Compound  Space group  measured  Functional  Result
rutile ferrous fluoride  P42/mnm  a = 4.697, c = 3.309 Å (rutile)  BEEF-vdW  cell parameter a 4.782 Å; lattice parameter c 3.393 Å
AlTi4N3  P63/mmc  a = 2.99, c = 23.37 Å  vdW-DF-cx  cell parameter a 2.968 Å; lattice parameter c 23.322 Å
sulvanite Cu3NbSe4  P-43m  a = 5.654 Å (powder)  OFR2  cell parameter a 5.601 Å
tetragonal uranium disilicide  -  a = 3.98 Å (X-ray diffraction)  hybrid DFT (HSE06)  cell parameter a 3.933 Å; lattice parameter c 14.657 Å